- Rb2PbSe2O8 (R-3m), on the lattice of K2PbSe2O8: r²SCAN-L calculated minimum direct band gap 4.214 eV
- Al₂V₃Ti₃C₄ (P3̄m1): r²SCAN+SOC volume per atom 12 Å³/atom
- SrRbH₂F (P4/mmm): DFT (r2SCAN) lowest zone-center optical phonon frequency (negative if imaginary) -37.86 1/cm
- Mg2ZnCdSe4 (Cm): r²SCAN-L hole eff. mass (directional harmonic avg.) 0.470 mₑ
- Cu2SnS3 (Imm2), -2% biaxial strain in the (001) plane: DFT (r2SCAN) lowest zone-center optical phonon frequency (negative if imaginary) 65.03 1/cm
- InN (R3m): DFT (r2SCAN) (remark: without LO-TO splitting) top zone-centre optical mode 589 1/cm; vs experiment: InN (F-43m): highest zone-centre phonon 457 cm⁻¹ (film, Raman scattering)
- GeCu₂O₄ (Fddd): r²SCAN+D3(BJ)-ATM total magnetic moment per atom 0.0 μB per atom
- In (P6₃/mmc), initialized in the P63/mmc phase: GAM (remark: doubtful) ⟨vF⟩ 10.37 10⁵ m/s, energy relative to the I4/mmm phase 3.26 meV/atom
- Au₂Nb (P6/mmm): SCAN ΔHf -0.3 eV per atom
- SnTi₃ (Pm3̄m): PBEsol+SOC electronic density of states near the Fermi level (within about 0.2 eV) 1.458 states/eV per atom, ⟨vF⟩ 1.866 10⁵ m/s
- In2Ga2S3Se (P3m1), at 3 GPa: rVV10 volume per atom 24 Å³/atom
- Zn₇S₂Se₃Te₂ (R3m): DFT (r2SCAN) density ρ 5.136 g/cm3, mean NN distance 2.429 Å, unit-cell edge length a 4.046 Å, unit cell dimension c 69.36 Å, mean Zn-site bond distance (CN = 4) 2.481 Å
- InHf₂N (P6₃/mmc): PET-OMat-S (machine-learned potential) lowest zone-center optical phonon frequency (negative if imaginary) 48.23 1/cm
- Ga₂In₂As₃Sb (Amm2): WC volume per atom 27 Å³/atom
- VSe₄ (P4/mcc): SG4 bulk modulus K 57 GPa
- Ta3N2S (P63/mmc): WC electronic density of states near the Fermi level (within about 0.4 eV) 0.513 states/eV per atom
- Al3N2P (P3m1), +4.5% shear strain between [0001] and [11-20]: DFT (r2SCAN) (remark: without LO-TO splitting) top zone-centre optical mode 785 1/cm
- Zn₂HgMg₂Te₅ (R3m), external pressure of 0.5 GPa: DFT (r2SCAN) calculated E_gap 1.1 eV
- AgNiNb (P6₃/mmc): hybrid DFT (HSE06) electronic density of states near the Fermi level (within about 0.2 eV) 0.622 states/eV per atom
- GaIn₂ScN₄ (C2/m), +3% isotropic strain within the (010) plane: r²SCAN+D3(BJ) (remark: doubtful) average high-frequency dielectric constant 9.104, n_avg (long-wavelength limit, mean over directions) 3.017
- 27R-SiC, -3% [11̄00] uniaxial strain: SOGGA strain energy per atom 13.78 meV/atom, uniaxial stress σ (positive in tension) -14.23 GPa
- Cu₃C (P6₃22): DFT (PBEsol) ΔHf 0.6 eV per atom
- MgZrNi2 (Fm-3m): DFT (r2SCAN) room-temperature resistivity 18 μΩ cm
- VW₃NbC₅ (P3m1): DFT (r2SCAN) room-temperature resistivity 58 μΩ cm
- Ti₃NbCN₃ (P3m1): DFT (PBEsol) volume per atom 10 Å³/atom
- Ir4NiSi2 (R-3m): LAK calculated E_gap 0.0 eV
- SnGeSi₆ (P4̄2m), +2.4% biaxial (001) strain at constant perpendicular cell length: DFT (r2SCAN) strain energy per atom 14.88 meV/atom, mean in-plane stress (negative in compression) 4.321 GPa
- SnNi₂O₄ (Fd3̄m): SevenNet-l3i5 (machine-learned potential) (remark: not the ground state; without LO-TO splitting) top zone-centre optical mode 624 1/cm
- Nb2Ta2CN3 (Pm): DFT (r2SCAN) λe-ph 0.310, electron MFP at 300 K 6.173 nm
- PbSrCs₂Cl₆ (Fm3̄m): DFT (LDA) me* 0.53 mₑ
- CrF6 (R-3), at 4 GPa: rVV10 calculated minimum direct band gap 1.752 eV
- ZnO (P6₃mc): PBEsol+D3(BJ) calculated E_gap 0.8 eV; vs experiment: ZnO (hexagonal): band gap 3.44 eV (direct, at low temperature)